DFT results

When ZrNbCN [P4/mmm] (uniaxial strain ε = -1.5% along [001]) is calculated with CHGNet 0.3.0 (machine-learned potential), the V/N is 12 Å^3/atom. When the gallium aluminum nitride Ga2AlN3 [P3m1] (P3m1 ordering, 33% unlike pairs) is calculated with PET-OMAD-S+D3(BJ) (machine-learned potential), the V/N is 11 Å^3/atom. We ran LDA+U on cubic perovskite SrTiO3 and found that its V/N is 12 Å^3/atom. In experiments on it, the volume is 11.85 Å³/atom (diffraction). When the lithium lanthanum molybdenum oxide LiLaMo2O8 [I-4] (under 2 GPa pressure) is calculated with DFT (PBE), the V/N is 13 Å^3/atom. We ran DFT (r2SCAN) on Si3GeN4SeO [P1] (biaxial ε∥ = -1.5%, (100) plane) and found that its V/N is 13 Å^3/atom. When Te2MoO9 [Cmmm] (under 9 GPa pressure) is calculated with MACE-MPA-0 (machine-learned potential), the V/N is 14 Å^3/atom. We ran r2SCAN+rVV10+SOC on WSSe [P-6m2] (under 4.5 GPa pressure) and found that its V/N is 18 Å^3/atom. We ran DFT (PBE) on the molybdenum iron germanide Mo2FeGe2 [Pnnm] and found that its V/N is 14 Å^3/atom. We ran optB86b-vdW on 2H-WTe2 and found that its V/N is 25 Å^3/atom. We ran GFN1-xTB (tight binding) on the titanium carbide Ti8C5 [R-3m] (biaxial ε∥ = +1.5%, (0001) plane) and found that its V/N is 12 Å^3/atom. We ran PET-MAD-S 1.6 (machine-learned potential) on the indium gallium aluminum nitride InGaAl2N4 [Cm] (uniaxial strain ε = +4.5% along [001]) and found that its V/N is 12 Å^3/atom. When Ge3SiO8 [P2] (biaxial ε∥ = -0.5%, (001) plane) is calculated with DFT (PBE), the V/N is 9 Å^3/atom.